BaAlCuS₃ (barium aluminum copper sulfide) (Cmcm, no. 63) by WC -> formation energy per atom -1.22 eV/atom
BiNiO₃ (bismuth nickel oxide) (R3c, no. 161), uniaxial strain ∥ [0001]: +2% by HSE06 -> computed bandgap 0.00 eV [experiment: unstrained BiNiO3 (triclinic distorted perovskite, P-1): band gap = 1.1 eV (powder, soft X-ray emission and absorption)]
Ti4InN2S (P-6m2) by r2SCAN -> near-Fermi-level density of states (DOS, window half-width ≈ 0.2 eV) 0.533 states/eV per atom
CoCrCl₆ (cobalt chromium chloride) (R3̄, no. 148) by AM05 (remark: doubtful: the run may have ended in a false, metastable or unconverged electronic or spin state) -> near-Fermi-level density of states (DOS, window half-width ≈ 0.2 eV) 1.089 states/eV per atom, spin polarization around the Fermi energy 16.26 %, highest spin moment of any atom 2.356 Bohr magnetons
CoNi (P4/nmm) by optB86b-vdW -> formation energy per atom 0.00 eV/atom
NaHS (P4/nmm, no. 129) by LC-ωPBE -> absorption edge at α = 10 μm⁻¹ 9.739 eV, power reflection coefficient at 589 nm 4.269 %, n(589 nm) 1.521, extinction coefficient κ (λ = 589 nm) 0.000, n(193 nm) 1.623, extinction coefficient κ (λ = 193 nm) 0.000
La₂CoPt₃Ge₄ (lanthanum cobalt platinum germanide) (P4̄m2, no. 115), non-spin-polarized by r2SCAN -> near-Fermi-level density of states (DOS, window half-width ≈ 0.4 eV) 0.593 states/eV per atom
Ti₂Ni₄ZnAl intermetallic (P3̄m1, no. 164), uniaxial strain ∥ [11̄00]: -1.2% by optB86b-vdW -> near-Fermi-level density of states (DOS, window half-width ≈ 0.2 eV) 0.804 states/eV per atom
KBaP (F-43m) by r2SCAN (remark: doubtful) -> directionally averaged hole effective mass (harmonic mean) 1.331 mₑ
NbVBr₆ (niobium vanadium bromide) (Fm3̄m, no. 225), pressure: 1 GPa by PBEsol -> V/N 31.9 Å3/atom
CsUAuSe₃ (cesium uranium gold selenide) (Cmcm, no. 63) by PBEsol -> computed bandgap 0.00 eV
alpha-PbO2-type GeO2 (Pbcn) by PET-OMAD-S (machine-learned potential) -> bulk modulus B0 236 GPa [experiment: bulk modulus = 256 GPa (powder, diamond-anvil X-ray diffraction)]
BaAlBr6 (Fm-3m), on the lattice of CaAlBr6 by AM05 -> near-Fermi-level density of states (DOS, window half-width ≈ 0.2 eV) 0.980 states/eV per atom
SbS3 (Cmcm) by r2SCAN+D3(BJ) -> V/N 21.8 Å3/atom
ScVSb (I4/mmm) by HSE06 -> elastic constant C33 191.8 GPa, elastic constant C44 59.80 GPa, Poisson's ratio (Voigt–Reuss–Hill average) 0.281, polycrystalline longitudinal sound velocity 5.532 km s⁻¹, polycrystalline shear wave velocity 3.051 km s⁻¹, Debye temperature from elastic wave velocities 378.3 K
wolframite-type WMgO₄, +1.5% strain along the [100] axis, no transverse cell relaxation by PBEsol -> electron effective mass m* 2.31 mₑ
W₄NbS₉Te (R3m, no. 160) by BEEF-vdW -> near-Fermi-level density of states (DOS, window half-width ≈ 0.4 eV) 0.187 states/eV per atom
K₈AgAuBr₆ (potassium silver gold bromide) (Immm, no. 71) by PBEsol -> V/N 35.8 Å3/atom
FeIr₆Cu intermetallic (P4/mmm, no. 123), uniaxial strain ∥ [110]: -1.2% by r2SCAN -> V/N 13.7 Å3/atom
Ti₂ScN (titanium scandium nitride) (R3̄m, no. 166) by N12 -> near-Fermi-level density of states (DOS, window half-width ≈ 0.2 eV) 1.186 states/eV per atom, average band velocity magnitude at EF 1.733 10⁵ m/s
AlIn₅N₄P₂ (R3, no. 146) by HSE06 -> near-Fermi-level density of states (DOS, window half-width ≈ 0.4 eV) 0.072 states/eV per atom
Zr₃Sb (zirconium antimonide) (I4̄, no. 82) by WC -> near-Fermi-level density of states (DOS, window half-width ≈ 0.4 eV) 0.899 states/eV per atom
SnPb₄Se₃Te₂ (I4mm, no. 107), +2% (001) biaxial strain by HSE06 -> V/N 32.4 Å3/atom
chalcopyrite SnMgSb₂ by PBEsol -> lattice parameter a 6.544 angstrom, unit-cell parameter c 12.86 angstrom, crystallographic density Dx 4.662 g/cc, mean NN distance 2.815 angstrom
CaGd3Se4 (Cmmm) by r2SCAN (remark: not the ground state; without LO-TO splitting) -> top zone-centre optical mode 211 cm-1
Au9Zn2Cu (Cmmm) by vdW-DF2 -> near-Fermi-level density of states (DOS, window half-width ≈ 0.4 eV) 0.291 states/eV per atom
Rb₂LaBiS₄ (rubidium lanthanum bismuth sulfide) (P2/m, no. 10), pressure: 2 GPa by r2SCAN -> V/N 28.6 Å3/atom
ordered In₀.₂₅Al₀.₇₅S (P6₃mc, no. 186) by HSE06+D3(BJ) -> computed minimum direct band gap 3.132 eV, median energy of optical excitations 6.621 eV
Sc2GaF9 (P-3m1), -2.4% uniaxial strain along [0001] by r2SCAN -> energy difference ΔE with respect to the unstrained lattice 1.952 meV/atom, σ (uniaxial, tension positive) -1.526 GPa
Ti₆NbAl₅ intermetallic (P2/m, no. 10) by HSE06 -> near-Fermi-level density of states (DOS, window half-width ≈ 0.4 eV) 0.563 states/eV per atom
AgCuCoSn intermetallic (Pmmm, no. 47), [010]–[100] shear strain: +3% by PET-OMAD-S (machine-learned potential) (remark: without LO-TO splitting) -> top zone-centre optical mode 226 cm-1
SnSi₇C₂Ge₆ (R3m, no. 160), -0.8% (0001) biaxial strain by r2SCAN -> out-of-plane strain ε⊥ for the (0001) orientation 0.280 %